## Cs3Fe2W9O30 (Cm)
r2SCAN+U results
density: 6.53 g/cc
E_hull (compound itself excluded from the hull): 49 meV per atom

## Sc2MnRh5B2 (#127)
DFT-PBE results
largest site-resolved magnetic moment: 3.60 μB
magnetization: 0.00 T
magnitude of the spin polarisation P at the Fermi energy: 0.0 %
magnetic energy difference ΔE = E_other − EFM (lowest-energy other order): -13 meV per magnetic atom

## antifluorite potassium telluride
DFT-HSE06 results
volume per atom: 45.8 Å^3/atom
expt.: volume 45.15 Å³/atom (diffraction)

## SrAuSb (#194)
DFT-r2SCAN results
net magnetic moment μ: 0.00 μ_B/atom

## cobalt metaborate (CoB2O4) (#7)
r2SCAN+U results
largest site-resolved magnetic moment: 2.53 μB
magnetization: 0.00 T
magnetic energy difference ΔE = E_other − EFM (lowest-energy other order): -8 meV per magnetic atom

## silver chromite (AgCrO2) (#12)
DFT-PBEsol results
volume per atom: 11.5 Å^3/atom
expt.: AgCrO2 (R-3m): volume 11.90 Å³/atom (diffraction)

## ordered RbBa0.5Ca0.5Br3 (#225)
a fit to the RPA's screening (on r2SCAN's bands) results
inverse screening length μ: 1.14 Å⁻¹

## Ag2CaZrO4 (#12)
DFT-PBE results
formation energy from the elements: -2.08 eV/atom

## elpasolite Cs2KFeF6
DFT-r2SCAN results
net magnetic moment μ: 0.50 μ_B/atom

## CuAuI4 (#13), no spin
DFT-HSE06 results
formation energy from the elements: -0.17 eV/atom

## SrSiOS2 (#8)
DFT-r2SCAN results
formation energy from the elements: -2.13 eV/atom

## Tl2MnPdCl6 (#155)
r2SCAN+U results
largest site-resolved magnetic moment: 4.39 μB
magnetization: 0.00 T
magnetic energy difference ΔE = E_other − EFM (lowest-energy other order): -94 meV per magnetic atom

## MnV3O5 (#2)
r2SCAN+U results
formation energy from the elements: -2.27 eV/atom

## copper niobium sulfide (Cu3NbS4) (#42)
the RPA on the volume (on PBEsol's orbitals) results
equilibrium volume V0 within the random phase approximation (RPA): 19.80 Å^3/atom
expt.: Cu3NbS4 (P-43m): volume 20.80 Å³/atom (294 K, diffraction)

## PtGa2I8 (#12)
rev-vdW-DF2 results
theoretical energy band gap: 1.46 eV

## CaB2C2 (#140), carriers: electrons
a calculation of masses (PBEsol's bands fitted to HSE06's, without spin-orbit coupling) results
smallest HSE06 direct gap between the first and second conduction bands near the band edge: 3.00 eV

## PrFeCo4 (#65)
DFT-r2SCAN results
density: 8.10 g/cc
E_hull (compound itself excluded from the hull): 100 meV per atom
density of states at the Fermi level: 0.79 per eV per atom

## MgZr6I12 (R-3)
r2SCAN+D3 results
formation energy from the elements: -0.98 eV/atom

## FePtO4 (#13)
DFT-r2SCAN results
density: 8.57 g/cc
E_hull (compound itself excluded from the hull): 38 meV per atom
E_coh per atom: 4.60 eV/atom
density of states at the Fermi level: 0.20 per eV per atom

## CsCr2F6 (#19)
r2SCAN+U results
density: 3.59 g/cc
E_hull (compound itself excluded from the hull): 41 meV per atom

## BaCo2O4 (#59)
r2SCAN+U results
volume per atom: 12.3 Å^3/atom

## WMo2Si6 (C222)
DFT-r2SCAN results
formation energy from the elements: -0.37 eV/atom

## Mn3Zn (#63)
DFT-r2SCAN results
density: 6.60 g/cc
E_hull (compound itself excluded from the hull): 0 meV per atom
E_coh per atom: 2.85 eV/atom
density of states at the Fermi level: 0.49 per eV per atom

## TaW2C3 (P63/mmc)
DFT-r2SCAN results
theoretical energy band gap: 0.00 eV